Calculated properties

BGO (Bi4Ge3O12) / an optimally tuned hybrid (PBE-based) / tuned share of exact exchange at short range 24.5 % / spread of the Wannier function that it's tuned on 1.01 Å²
β1-Ni3Si / r²SCAN, from the Fermi surface / mean plasma frequency 1.97 eV
CaSc2O4 [Cmcm] / r²SCAN / shear modulus 90 GPa / Young's modulus 228 GPa
PtFe4 [#87] / r²SCAN / density 11.01 g/cm³ / energy above competing phases 5 meV/atom / cohesive energy 5.04 eV/atom / states at Fermi level 0.53 per eV per atom
Zn4Ni15Mn [#123], beryllium interstitial / r²SCAN / binding energy of one added Be atom -0.79 eV / volume that one added Be atom takes up 10.3 Å³ / change of the cell's net moment with one Be atom added -1.28 μB
Ga2MgTb2 [#127] / r²SCAN / formation energy -0.63 eV per atom
Bi2ScLi3 [#164] / r²SCAN / density 6.35 g/cm³ / energy above competing phases 12 meV/atom / cohesive energy 2.91 eV/atom / states at Fermi level 0.08 per eV per atom
ZnSr3O(100) surface [#221] / RPBE / adsorption energy of N by RPBE -0.76 eV
Ca2MoO4 [Pbca] / r²SCAN+U / capacity on filling it with Li 108 mAh/g
Dion–Jacobson Ta3Ca2RbO10 / HSE / theoretical least direct gap 4.16 eV / density 6.24 g/cm³ / energy above competing phases 35 meV/atom
InSiS3(0001) surface [#162] / r²SCAN+rVV10 / semilocal electron affinity 4.86 eV / semilocal ionisation energy 6.38 eV
Co3Si [#194] / r²SCAN / elongation of the equilibrium shape 1.04 / flatness of the equilibrium shape 1 / share of the equilibrium shape on its main form of face 43 % / mean surface energy of the equilibrium shape 1.85 J/m² / formation energy of a 5 nm particle 0.015 eV per atom / sphericity of the equilibrium shape 0.92
Tl2Y [#65] / r²SCAN / density 10.32 g/cm³ / energy above competing phases 5 meV/atom / cohesive energy 3.13 eV/atom / states at Fermi level 0.46 per eV per atom
GeTe2(11-20) surface [#164] / r²SCAN+rVV10 / work function 5.12 eV
CrSi8As7S8(01-1) surface [#1] / r²SCAN+rVV10 / surface energy 0.23 J/m²
Sn3Cr4AsP8O32 [#8] / r²SCAN+U / density 4.03 g/cm³ / energy above competing phases 117 meV/atom / states at Fermi level 0.17 per eV per atom
RhMnAs [#189] / r²SCAN / volume 15.0 Å³ per atom [experimental value: volume 15.02 Å³/atom (diffraction)]
AuY5Se4 [#87] / r²SCAN / formation energy -1.83 eV per atom
RuFe15P64 [#5] / r²SCAN / shear modulus 130 GPa / Young's modulus 301 GPa
zincblende AlP [#216], oxygen interstitial / the study of a defect (r²SCAN, against HSE06's band edges) / defect's formation energy in mid-gap, under the growth that favours it 2.47 eV / interstitial's formation energy in mid-gap, from its element -2.05 eV
VMn2SbO6 [#14], neutral manganese vacancy / r²SCAN+U / change of the net moment by a vacancy 3 μB
AlMnCl6 [#1] / HSE / theoretical band gap 1.91 eV
InAl3Te4 [P63mc] / r²SCAN / bulk modulus 17 GPa
La3Ge5 [Fdd2] / r²SCAN / shear modulus 40 GPa / Young's modulus 101 GPa
Sn2ZnHgSb4(121) surface [#82] / r²SCAN+rVV10 / surface energy 0.55 J/m²
Mn4Co5Ga [P4/mmm] / r²SCAN+rVV10 / bulk modulus 199 GPa
Ag23KS8F8 [#1] / r²SCAN / volume 18.2 Å³ per atom
VAl2Li3O6 [#12] / r²SCAN / formation energy -2.80 eV per atom
Sc5Se6 [C2/m] / r²SCAN+rVV10 / density 4.90 g/cm³ / energy above competing phases -24 meV/atom / cohesive energy 5.35 eV/atom / states at Fermi level 0.47 per eV per atom
Cr2Te4O11 [#14] / r²SCAN+U / formation energy -1.52 eV per atom
MgTi35 [P-6m2] / LDA / shear modulus 42 GPa / Young's modulus 114 GPa
MnTi2Hf [#71] / r²SCAN / density 8.31 g/cm³ / energy above competing phases 21 meV/atom / cohesive energy 4.80 eV/atom / states at Fermi level 0.61 per eV per atom